Calculations on Cu3Mg(OH)6Cl2 (space group P-3m1) with MS2 yield a unit cell dimension a of 6.231 Å and a cell length c of 5.796 Å. In the lab, Cu3Mg(OH)6Cl2 (P-3m1) shows a = 6.273, c = 5.747 Å (293 K, diffraction).
Calculations on C15 ScNi2 with HSEsol yield a unit cell dimension a of 6.796 Å. As measured, it has a = 6.926 Å (C15 Cu2Mg type).